Simulation summary

Crystal, Space group, Case, Theory, Remark, Result, observed
tetragonal yttrium titanium niobium germanide (Y2TiNbGe2), P-4m2, in the unit cell of Sc2TiNbGe2, HSE06, -, net magnetic moment μ 0.06 μ_B/atom, -
gallium nitride (GaN), -, uniaxially strained by -2.4% along [1-100], r2SCAN, -, cell length a 3.139 Å; c lattice constant 5.211 Å; density 6.155 g cm⁻³; mean nearest-neighbor separation 1.934 Å; minimum first-shell coordination distance d_min of N 1.934 Å; longest N–neighbour distance in the first coordination sphere 1.954 Å, "unstrained GaN (P63mc): density = 6.1 g/cm³ (298 K); unstrained GaN (hexagonal, P63mc): a = 3.189, c = 5.182 Å (300 K)"
trigonal HfZr5C3N3, P3m1, -, HSE06, doubtful: it includes the strain energy of another functional's geometry, heat of formation -1.30 eV/atom, -
Li3SbS4, P-43m, +1% biaxial strain in the (001) plane, SCAN+rVV10, -, average volume per atom 21.2 A^3/atom, -
tetragonal Cu2ZnGeS4, I-4, in the unit cell of Cu2ZnSnS4, HSE06, -, calculated minimum direct energy gap 1.642 eV, "unstrained Cu2ZnGeS4 (I-4): band gap = 2.11 eV (10 K, optical transmission)"
Sn2GeSe6, R-3, -, r2SCAN+D3(BJ), -, lowest zone-centre optic mode frequency (negative when imaginary) 60.35 cm^-1, -
tetragonal yttrium osmium germanide (YOsGe3), I4mm, -, PBEsol, -, average volume per atom 18.9 A^3/atom, -
triclinic AlBr2I, P-1, at 2 GPa, rVV10, without LO-TO splitting, highest phonon wavenumber at q = 0 (without LO–TO splitting) 428 cm^-1, -